When Hg₄TeS₃ in P4̄3m, cubic is calculated with PBEsol, the ρ_calc is 7.699 g cm⁻³, the mean nearest-neighbor separation is 2.599 Å, the lattice parameter along the a axis is 6.049 Å, the mean separation ⟨d⟩ between tellurium and its 4 closest neighbors is 2.760 Å and the mean separation ⟨d⟩ between sulfur and its 4 closest neighbors is 2.576 Å.

When vacancy-ordered double perovskite Cs₂HfI₆ is calculated with r2SCAN, the ρ_calc is 4.878 g cm⁻³, the mean nearest-neighbor separation is 3.143 Å, the lattice parameter along the a axis is 11.80 Å and the Hf-site bond length averaged over the 6 nearest neighbours is 2.848 Å. In experiments on it, a = 11.609 Å (diffraction).

When antifluorite Na₂Se in Fm3̄m, cubic is calculated with PBEsol, the ρ_calc is 2.664 g cm⁻³, the mean nearest-neighbor separation is 2.935 Å, the lattice parameter along the a axis is 6.779 Å and the Na-site bond length averaged over the 4 nearest neighbours is 2.935 Å. Experimentally, it has a density of 2.62 g/cm³ (298 K) and a = 6.823 Å (antifluorite).

When RePt in Pmma, orthorhombic is calculated with PBEsol, the ρ_calc is 21.68 g cm⁻³, the mean nearest-neighbor separation is 2.687 Å, the lattice parameter along the a axis is 4.430 Å, the b lattice parameter is 2.725 Å, the lattice constant c is 4.839 Å and the Re-site bond length averaged over the 12 nearest neighbours is 2.741 Å.

We ran PBEsol on B₃PAsSb in Imm2, orthorhombic and found that its ρ_calc is 5.060 g cm⁻³, its mean nearest-neighbor separation is 2.063 Å, its lattice parameter along the a axis is 3.416 Å, its b lattice parameter is 3.420 Å, its lattice constant c is 14.61 Å and its B-site bond length averaged over the 4 nearest neighbours is 2.101 Å.

When AlB2-type NbB2 in P6/mmm is calculated with PBEsol, the ρ_calc is 6.974 g cm⁻³, the mean nearest-neighbor separation is 2.001 Å, the lattice parameter along the a axis is 3.096 Å, the lattice constant c is 3.286 Å and the Nb-site bond length averaged over the 12 nearest neighbours is 2.428 Å. In the lab, NbB2 (P6/mmm) shows a density of 7 g/cm³ (ε, hexagonal, theoretical density from lattice) and a = 3.089, c = 3.303 Å (ε, hexagonal).

We ran PBEsol on RbW3 in Fm-3m and found that its ρ_calc is 14.88 g cm⁻³, its mean nearest-neighbor separation is 2.847 Å, its lattice parameter along the a axis is 6.576 Å, its mean separation ⟨d⟩ between rubidium and its 8 closest neighbors is 2.847 Å and its mean separation ⟨d⟩ between tungsten and its 8 closest neighbors is 2.847 Å.

We ran PBEsol on Zr₂HfCN₂ in I4/mmm, tetragonal and found that its ρ_calc is 9.283 g cm⁻³, its mean nearest-neighbor separation is 2.276 Å, its lattice parameter along the a axis is 3.231 Å, its lattice constant c is 13.74 Å and its Zr-site bond length averaged over the 6 nearest neighbours is 2.288 Å.

We ran r2SCAN on WNbCSi in Pmm2, orthorhombic and found that its ρ_calc is 9.664 g cm⁻³, its mean nearest-neighbor separation is 2.311 Å, its lattice parameter along the a axis is 2.854 Å, its b lattice parameter is 2.892 Å, its lattice constant c is 6.598 Å and its Nb-site bond length averaged over the 2 nearest neighbours is 2.256 Å.

When MgZnSn in F-43m is calculated with PBEsol, the ρ_calc is 5.383 g cm⁻³, the mean nearest-neighbor separation is 2.753 Å, the lattice parameter along the a axis is 6.359 Å and the Zn-site bond length averaged over the 8 nearest neighbours is 2.753 Å.

We ran PBEsol on 4H hexagonal Ag (initial symmetry P63/mmc) and found that its ρ_calc is 10.76 g cm⁻³, its mean nearest-neighbor separation is 2.853 Å, its lattice parameter along the a axis is 2.853 Å, its lattice constant c is 9.445 Å and its minimum Ag–neighbor distance d_min is 2.853 Å. In experiments on Ag (P63/mmc), a = 2.886, c = 10 Å (diffraction). In experiments on Ag (cubic close-packed, Fm-3m), the density is 10.5 g/cm³.

When body-centered cubic Na is calculated with PBEsol, the ρ_calc is 1.065 g cm⁻³, the mean nearest-neighbor separation is 3.597 Å, the lattice parameter along the a axis is 4.154 Å and the Na-site bond length averaged over the 8 nearest neighbours is 3.597 Å. When it is measured, the density is 0.971 g/cm³ (at STP) and a = 4.291 Å (bcc, 293 K).

We ran PBEsol on zinc blende ZnS (under biaxial strain of +1.6% in the (001) plane) and found that its ρ_calc is 4.176 g cm⁻³, its mean nearest-neighbor separation is 2.327 Å, its minimum distance from S to its nearest neighbors is 2.327 Å and its first-shell S bond distance (max.) is 2.327 Å. Experiment gives unstrained ZnS (β, F-43m) a density of 4.09 g/cm³ (300 K).

When zinc blende ZnO (under biaxial strain of -1% in the (001) plane) is calculated with PBEsol, the ρ_calc is 5.763 g cm⁻³, the mean nearest-neighbor separation is 1.968 Å, the minimum distance from O to its nearest neighbors is 1.968 Å, the first-shell O bond distance (max.) is 1.968 Å and the relative change in the (001) interplanar spacing is 1.538 %. Experiment gives unstrained ZnO (zincite, P63mc) a density of 5.61 g/cm³.

We ran PBEsol on NaAu₂ in Fd3̄m, cubic and found that its ρ_calc is 11.66 g cm⁻³, its mean nearest-neighbor separation is 2.917 Å, its lattice parameter along the a axis is 7.801 Å and its Au-site bond length averaged over the 6 nearest neighbours is 2.758 Å. In experiments on NaAu2 (Fd-3m), a = 7.81 Å (Cu2Mg type (C15)).

When Ag2AuGe in F-43m is calculated with r2SCAN, the ρ_calc is 11.42 g cm⁻³, the mean nearest-neighbor separation is 2.840 Å, the lattice parameter along the a axis is 6.559 Å and the Ag-site bond length averaged over the 8 nearest neighbours is 2.840 Å.

When HfWTiC in P6̄m2, hexagonal is calculated with r2SCAN, the ρ_calc is 11.60 g cm⁻³, the mean nearest-neighbor separation is 2.377 Å, the lattice parameter along the a axis is 3.075 Å, the lattice constant c is 14.76 Å and the Ti-site bond length averaged over the 12 nearest neighbours is 3.032 Å.

When PdAsSe in P2₁3, cubic is calculated with PBEsol, the ρ_calc is 7.693 g cm⁻³, the mean nearest-neighbor separation is 2.473 Å, the lattice parameter along the a axis is 6.080 Å and the Pd-site bond length averaged over the 6 nearest neighbours is 2.538 Å. Experimentally, it has a = 6.095 Å (X-ray diffraction). Experimentally, PdAsSe (kalungaite, Pa-3) has a density of 7.59 g/cm³ (calculated from X-ray cell, natural mineral).

We ran PBEsol on ScPbS₂ in P4/mmm, tetragonal and found that its ρ_calc is 6.072 g cm⁻³, its mean nearest-neighbor separation is 2.784 Å, its mean separation ⟨d⟩ between scandium and its 6 closest neighbors is 2.786 Å and its mean separation ⟨d⟩ between lead and its 6 closest neighbors is 2.786 Å.

We ran PBEsol on Cs3RbPd2C4 in Cm and found that its ρ_calc is 4.456 g cm⁻³, its mean nearest-neighbor separation is 2.198 Å, its lattice parameter along the a axis is 14.20 Å, its b lattice parameter is 5.527 Å, its lattice constant c is 9.584 Å and its cell angle beta (conventional cell) is 132.4 degrees.

We ran PBEsol on NaGe₂ in P3̄m1, trigonal and found that its ρ_calc is 4.001 g cm⁻³, its mean nearest-neighbor separation is 2.684 Å, its lattice parameter along the a axis is 4.005 Å, its lattice constant c is 5.027 Å and its Na-site bond length averaged over the 6 nearest neighbours is 3.108 Å.

We ran PBEsol on half-Heusler TiCoSb in F4̄3m, cubic (under biaxial strain of -1.2% in the (001) plane) and found that its ρ_calc is 7.837 g cm⁻³, its mean nearest-neighbor separation is 2.506 Å, its minimum distance from Co to its nearest neighbors is 2.506 Å, its first-shell Co bond distance (max.) is 2.506 Å and its relative change in the (001) interplanar spacing is 0.804 %.

When TaZn₂ in Fd3̄m, cubic is calculated with PBEsol, the ρ_calc is 12.05 g cm⁻³, the mean nearest-neighbor separation is 2.619 Å, the lattice parameter along the a axis is 7.005 Å and the Ta-site bond length averaged over the 16 nearest neighbours is 2.936 Å.

When YGaN₂ in P4̄m2, tetragonal is calculated with PBEsol, the ρ_calc is 5.367 g cm⁻³, the mean nearest-neighbor separation is 2.064 Å, the lattice parameter along the a axis is 3.457 Å, the lattice constant c is 4.833 Å and the Y-site bond length averaged over the 4 nearest neighbours is 2.212 Å.

We ran PBEsol on TaTi₂B₆ in R3̄m, rhombohedral and found that its ρ_calc is 7.331 g cm⁻³, its mean nearest-neighbor separation is 1.959 Å, its lattice parameter along the a axis is 5.269 Å, its lattice constant c is 9.653 Å, its mean separation ⟨d⟩ between titanium and its 12 closest neighbors is 2.380 Å and its mean separation ⟨d⟩ between tantalum and its 12 closest neighbors is 2.385 Å.

When KCdP in P4/nmm, tetragonal is calculated with PBEsol, the ρ_calc is 4.035 g cm⁻³, the mean nearest-neighbor separation is 2.914 Å, the lattice parameter along the a axis is 4.416 Å, the lattice constant c is 7.702 Å and the P-site bond length averaged over the 4 nearest neighbours is 2.708 Å.

We ran PBEsol on Al4Sb3P in P-43m and found that its ρ_calc is 3.898 g cm⁻³, its mean nearest-neighbor separation is 2.518 Å, its lattice parameter along the a axis is 5.989 Å, its mean separation ⟨d⟩ between phosphorus and its 4 closest neighbors is 2.439 Å and its mean separation ⟨d⟩ between antimony and its 4 closest neighbors is 2.649 Å.

We ran r2SCAN on K₂PdF₄ in P4/mmm, tetragonal and found that its ρ_calc is 3.416 g cm⁻³, its mean nearest-neighbor separation is 2.195 Å, its lattice constant c is 3.425 Å and its average distance from the F site to the atoms in its nearest-neighbour shell is 1.972 Å.

We ran PBEsol on SnGe in P3̄m1, trigonal and found that its ρ_calc is 5.554 g cm⁻³, its mean nearest-neighbor separation is 2.611 Å, its lattice parameter along the a axis is 4.280 Å, its lattice constant c is 7.214 Å and its Sn-site bond length averaged over the 4 nearest neighbours is 2.724 Å.

When B1 CsF is calculated with PBEsol, the ρ_calc is 4.772 g cm⁻³, the mean nearest-neighbor separation is 2.979 Å, the lattice parameter along the a axis is 5.957 Å and the F-site bond length averaged over the 6 nearest neighbours is 2.979 Å. In experiments on CsF (Fm-3m), the density is 4.64 g/cm³ (single crystal) and a = 6.01 Å (cF8).

When Li₅Zn₂ in R3̄m, rhombohedral is calculated with PBEsol, the ρ_calc is 2.524 g cm⁻³, the mean nearest-neighbor separation is 2.657 Å, the lattice parameter along the a axis is 4.473 Å, the lattice constant c is 18.85 Å and the Zn-site bond length averaged over the 14 nearest neighbours is 2.898 Å.

When ZrTaSi₂ in P4/mmm, tetragonal is calculated with PBEsol, the ρ_calc is 7.717 g cm⁻³, the mean nearest-neighbor separation is 2.597 Å, the lattice parameter along the a axis is 3.688 Å, the lattice constant c is 5.194 Å and the Si-site bond length averaged over the 6 nearest neighbours is 2.604 Å.